First-principles data

NdZnGe [P6<sub>3</sub>/mmc, no. 194], (10-14) facet; RPBE (remark: on (10−14), with the saddle 0.70 eV below the gas); E<sub>a</sub>(CO<sub>2</sub>(g) dissociative adsorption, RPBE): 0.00 eV
ScTi<sub>15</sub>N<sub>8</sub> [Imm2, no. 44]; r2SCAN meta-GGA; net spin moment: 0.0 μB/atom
ZrTe7Se8O32 [P1]; r2SCANh; formation energy per atom: -1.0 eV per atom
Mo<sub>15</sub>Se<sub>19</sub> [P6<sub>3</sub>/m, no. 176]; r2SCAN meta-GGA; volume per atom: 23 A^3/atom; vs lab value: Mo15Se19 (R-3c): volume = 22.53 Å³/atom (diffraction)
ThCu<sub>2</sub>Al<sub>3</sub> [P6/mmm, no. 191]; r2SCAN meta-GGA; net spin moment: 0.0 μB/atom
Ru<sub>2</sub>Pt [R-3m, no. 166], (0001) facet; the study of adsorption in HSE06 (starting from r2SCAN's structures); CO adsorption energy (HSE06): -1.391 eV
CsMo<sub>3</sub>Cl<sub>7</sub> [P-31c, no. 163], (11-20) facet; r2SCAN+U+rVV10; surface energy σ: 0.2 J/m²
Zr5CuBi3 [P63/mcm]; r2SCAN meta-GGA; formation energy per atom: -0.5 eV per atom
Nb<sub>8</sub>O<sub>12</sub>F [P-1, no. 2], nonmagnetic calculation; r2SCAN meta-GGA; crystallographic density D<sub>x</sub>: 6.74 g cm⁻³; cohesive energy: 6.61 eV per atom; N(E<sub>F</sub>): 0.179 per eV per atom
Bi<sub>2</sub>In<sub>4</sub>Se<sub>9</sub> [P2<sub>1</sub>/m, no. 11]; r2SCAN+rVV10; net spin moment: 0.0 μB/atom
Cd2ZnS3 [Imm2], (100) surface; HSE06, as a correction to r2SCAN+rVV10; HSE06 ionization potential of the most stable surface: 6.63 eV; electron affinity χ calculated with HSE06: 4.17 eV
Zr<sub>2</sub>ON<sub>2</sub> [C2/m, no. 12], Mn<sub>Zr</sub>; r2SCAN, against HSE06's band edges; depth of the donor charge transition level from the CBM: 2.05 eV; energy of the defect's acceptor level (E<sub>VBM</sub> = 0): 1.59 eV; min(E<sub>T</sub> − E<sub>V</sub>, E<sub>C</sub> − E<sub>T</sub>) for the deepest defect level: 1.30 eV
SrNiHf7O16 [P1]; r2SCAN meta-GGA (remark: the magnetic order is undecided); maximum local magnetic moment: 1.59 μ_B; μ<sub>0M</sub>: 0.08 T; FM stabilisation energy against the most favourable competing order: 0.0 meV per magnetic atom
ordered Hg<sub>0.5</sub>Zn<sub>0.5</sub>O [R-3m, no. 166], (11-20) facet; r2SCAN meta-GGA; surface energy σ: 0.5 J/m²
Pd<sub>5</sub>InAs [P4/mmm, no. 123], (112) facet; r2SCAN meta-GGA; non-dissociative H<sub>2</sub>S adsorption energy with the r2SCAN functional: -0.85 eV
AcNbO<sub>4</sub> [I4<sub>1</sub>/a, no. 88]; HSE06 hybrid DFT; formation energy per atom: -3.3 eV per atom
Ba<sub>6</sub>Zn<sub>7</sub>F<sub>26</sub> [C2/m, no. 12]; r2SCAN+rVV10; volume per atom: 14 A^3/atom; vs lab value: volume = 14.16 Å³/atom (diffraction)
Nb<sub>6</sub>InBi [Pm-3, no. 200]; r2SCAN+rVV10; formation energy per atom: -0.1 eV per atom
HfSiO4 [I41/amd], (100) surface; the study of adsorption in HSE06+D4 (starting from r2SCAN+rVV10's structures); CO adsorption energy (HSE06+D4): -0.55 eV
Hf<sub>3</sub>Os<sub>3</sub>GeSb<sub>2</sub> [P-62m, no. 189]; r2SCAN meta-GGA; G: 80 GPa; modulus of elasticity: 212 GPa
Ag<sub>2</sub>CdGeTe<sub>2</sub>Se<sub>2</sub> [C2, no. 5]; r2SCAN+rVV10; volume per atom: 29 A^3/atom
ZnC<sub>4</sub>H<sub>2</sub>O<sub>4</sub>·2H<sub>2</sub>O [P2<sub>1</sub>/c, no. 14]; r2SCAN+rVV10; formation energy per atom: -0.9 eV per atom
cubic cadmium peroxide; evGW0 from r2SCAN; evGW0 direct band gap: 3.86 eV
BaBAsO5 [P3121], (10-10) surface; DD-RSH-CAM, as a correction to r2SCAN; ionisation energy (DD-RSH-CAM): 9.73 eV; DD-RSH-CAM electron affinity: 1.46 eV
Be2AlO2N [Cmc21]; HSE06 hybrid DFT; computed band-gap energy: 7.0 eV
nickel digermanide [I4/mcm, no. 140]; r2SCAN meta-GGA; net spin moment: 0.0 μB/atom
NbNiTe<sub>5</sub> [Cmcm, no. 63]; r2SCAN+rVV10; volume per atom: 27 A^3/atom
MgPd<sub>2</sub>Sb [Fm-3m, no. 225], (111) facet; r2SCAN+rVV10; work function φ: 4.8 eV
Mg<sub>2</sub>SnGeN<sub>4</sub> [Pmn2<sub>1</sub>, no. 31]; r2SCAN+rVV10; net spin moment: 0.0 μB/atom
barium tetragermanate [P321, no. 150], Cu<sub>Ge</sub>; r2SCAN, against HSE06's band edges; depth of the donor charge transition level from the CBM: 4.16 eV; energy of the defect's acceptor level (E<sub>VBM</sub> = 0): 1.70 eV; min(E<sub>T</sub> − E<sub>V</sub>, E<sub>C</sub> − E<sub>T</sub>) for the deepest defect level: 1.70 eV
Tb<sub>16</sub>FeP<sub>15</sub> [Im-3m, no. 229]; r2SCAN meta-GGA (remark: 4f levels left out); computed band-gap energy: 0.0 eV
Zn<sub>3</sub>Al<sub>2</sub>Se<sub>6</sub> [R3, no. 146]; a calculation of effective masses (r2SCAN on HSE06's structure, without spin-orbit coupling); DOS effective mass of electrons m<sub>de</sub>: 0.18 mₑ; hole DOS mass: 3.18 mₑ; direction-averaged hole mass: 1.10 mₑ; minimum energy separation to the next conduction band for states near the CBM: 0.84 eV; electron effective mass in the lightest direction: 0.17 mₑ; maximum directional electron effective mass: 0.19 mₑ